Simulation summary

Compound  Space group  Case  experiment  Method  Result
gallium oxide (Ga$_2$O$_3$)  Cmc2$_1$, #36  -  Ga2O3 (C2/m): volume = 10.44 Å³/atom (273 K, diffraction)  r²SCAN  mean atomic volume 14.3 Å3/atom
Y2Ni4ZnAs3  P-4m2  -  -  r²SCAN  formation enthalpy -0.82 eV per atom
ZrCoRuAl  F$\bar{4}$3m, #216  -  -  r²SCAN  zirconium 4d occupation number per atom 3.1; mean energy of the filled zirconium 4d states measured from the valence band edge -2.94 eV; cobalt 3d occupation number per atom 7.9; mean energy of the filled cobalt 3d states measured from the valence band edge -1.93 eV; ruthenium 4d occupation number per atom 7.5; mean energy of the filled ruthenium 4d states measured from the valence band edge -2.59 eV
LaNiRhGa  R3m  -  -  r²SCAN  minimum Ni–Ga interatomic distance 2.50 Å; minimum Rh–Ga interatomic distance 2.51 Å; minimum La–Ni interatomic distance 2.83 Å
SrTiVO$_5$  C2/c, #15  -  -  r2SCAN+U shifted to the HSE06 gap  refractive index at 589 nm nearly parallel to a* 2.23; refractive index n along [010] at λ = 589 nm 2.37; principal refractive index at 589 nm (axis inclined 8° to c) 2.43
Y3Mg  P4/mmm  -  -  r²SCAN  unscreened plasma energy of the conduction electrons 2.36 eV; minimum Drude plasma frequency over polarization directions 2.11 eV; energy of the lowest-lying plasmon 11.69 eV; Q$_{LSP}$ (−ε′/ε″) at 633 nm 0.04; solar absorptance at zero transmittance 45 %; daylight transmittance of a 10 nm film 30 %
C32H36Br2N4  P-1  -  -  r2SCAN+rVV10  bromine 4p occupation number per atom 5.0; mean energy of the filled bromine 4p states measured from the valence band edge -3.16 eV
Y3HfRu4  R-3m  -  -  r²SCAN  minimum Hf–Ru interatomic distance 2.80 Å; minimum Y–Ru interatomic distance 2.80 Å
Cs3Nd2DyO6  C2/m  -  -  r²SCAN  m$_h$ at 19° to [001] 2.2 m_0; m$_h$ at 19° to the (100) plane normal 2.9 m_0; hole effective mass along [010] 4.1 m_0
LiUI$_4$Br$_2$  C2/m, #12  -  -  r2SCAN+rVV10  formation enthalpy -1.18 eV per atom
Ni$_3$Pt$_2$Al$_4$  C2/m, #12  -  -  r²SCAN  stiffness coefficient c$_{44}$ 75.0 GPa; stiffness coefficient c$_{55}$ 63.6 GPa; stiffness coefficient c$_{66}$ 110 GPa; stiffness coefficient c$_{15}$ 46.8 GPa; stiffness coefficient c$_{25}$ -23.0 GPa; stiffness coefficient c$_{35}$ -16.8 GPa
RbIn$_3$Br$_4$  Cmmm, #65  -  -  r2SCAN+rVV10  mean Rb Bader volume 28.2 Å^3; mean In Bader volume 32.4 Å^3; mean Br Bader volume 41.6 Å^3
Sr2YF8  P-1  -  -  r²SCAN  minimum F–F interatomic distance 2.00 Å; minimum Y–F interatomic distance 2.21 Å; minimum Sr–F interatomic distance 2.44 Å
Tl$_2$VCl$_4$  I4/mmm, #139  -  -  r2SCAN+U+rVV10  calculated band-gap energy 2.62 eV
Fe$_5$Ir$_7$  Cmmm, #65  -  -  r²SCAN  bulk modulus B$_0$ 263 GPa
MoCr$_8$  I4/mmm, #139  -  -  r²SCAN  modulus of elasticity in shear 117 GPa; Young's modulus 264 GPa; Poisson's ratio σ 0.12; density 7.13 g/cm3; bulk modulus B 117 GPa; universal anisotropy 0.19
PaZr4S8  R-3m  -  -  r²SCAN  minimum Zr–S interatomic distance 2.56 Å; minimum Pa–S interatomic distance 2.68 Å
KZnVCl6  C2/c  -  -  r2SCAN+U+rVV10  potassium 3p occupation number per atom 6.0; mean energy of the filled potassium 3p states measured from the valence band edge -11.94 eV; zinc 3d occupation number per atom 10; mean energy of the filled zinc 3d states measured from the valence band edge -5.51 eV; vanadium 3d occupation number per atom 3.4; mean energy of the filled vanadium 3d states measured from the valence band edge -1.76 eV
PuSn$_3$  Pm$\bar{3}$m, #221  -  -  r²SCAN  ε$_2$ at 0.5 eV excluding the intraband (Drude) term 82; ε$_2$ at 0.75 eV excluding the intraband (Drude) term 74; ε$_2$ at 1 eV excluding the intraband (Drude) term 76; ε$_2$ at 1.25 eV excluding the intraband (Drude) term 63; ε$_2$ at 1.5 eV excluding the intraband (Drude) term 47; ε$_2$ at 2 eV excluding the intraband (Drude) term 31
Ba$_4$CaMn$_2$MoO$_{12}$  R3m, #160  -  -  r2SCAN+U  Pugh's ratio B/G 3.58; v$_l$ 4.93 km s⁻¹; transverse elastic wave velocity v$_t$ 2.22 km s⁻¹; mean sound speed 2.51 km s⁻¹; Θ$_D$ 307 K; minimum lattice thermal conductivity κ$_{min}$ 0.88 W/m·K
YAgAu$_2$  Fm$\bar{3}$m, #225  -  -  r²SCAN  Y 4d contribution to N(E$_F$) in states per eV per Y atom 0.87; Ag 4d contribution to N(E$_F$) in states per eV per Ag atom 0.032; Au 5d contribution to N(E$_F$) in states per eV per Au atom 0.049
CuInBr$_4$  P$\bar{4}$2c, #112  -  -  r2SCAN+rVV10  electron effective mass in the ab plane 0.38 m_0; electron effective mass m$_e$* along the c direction 0.43 m_0
BaCaAg2Au2  P-3m1  -  -  r²SCAN  barium 5p occupation number per atom 6.0; DOS-weighted average of E − E$_F$ over occupied Ba 5p states -14.12 eV; silver 4d occupation number per atom 9.9; DOS-weighted average of E − E$_F$ over occupied Ag 4d states -4.90 eV; gold 5d occupation number per atom 9.8; DOS-weighted average of E − E$_F$ over occupied Au 5d states -4.48 eV
Sc$_2$HfZnN  P4/mmm, #123  -  -  r²SCAN  minimum Sc–N interatomic distance 2.18 Å; minimum Hf–N interatomic distance 2.19 Å; minimum Hf–Zn interatomic distance 3.08 Å
Ca$_3$Ir$_2$Cu$_2$Si$_4$  Immm, #71  -  -  r²SCAN  minimum Cu–Si interatomic distance 2.35 Å; minimum Ir–Si interatomic distance 2.40 Å; minimum Ca–Si interatomic distance 3.08 Å; minimum Ca–Cu interatomic distance 3.10 Å
Sc$_2$AgAu  Fm$\bar{3}$m, #225  197Au Mössbauer spectrum  -  r²SCAN  nuclear quadrupole splitting of Au 0.00 mm/s
ScThI$_6$  P$\bar{3}$1m, #162  -  -  r2SCAN+rVV10  VB1–VB2 splitting in the spin channel of the VBM 1.60 eV
ScHfAs$_2$  I4$_1$/amd, #141  -  -  r²SCAN  maximum ρλ over the transport axes 18.3 ×10⁻¹⁶ Ω m²
Sr2RhH5  I4mm  -  -  r²SCAN  mean Sr Bader volume 19.4 Å^3; mean Rh Bader volume 24.0 Å^3; mean H Bader volume 9.5 Å^3
Ti$_2$V$_2$C$_3$  C2/m, #12  -  -  r²SCAN  mean atomic volume 10.8 Å3/atom
Sr$_3$Zn$_2$In  Cmmm, #65  -  -  r²SCAN  magnitude of C$_Q$(In) 70.5 MHz; frequency of the uppermost In NQR line 11.7 MHz
Nd2Si2O7  P21/c  -  -  r²SCAN  mean net atomic charge of Nd from Bader analysis 2.31 e; mean net atomic charge of Si from Bader analysis 3.31 e; mean net atomic charge of O from Bader analysis -1.60 e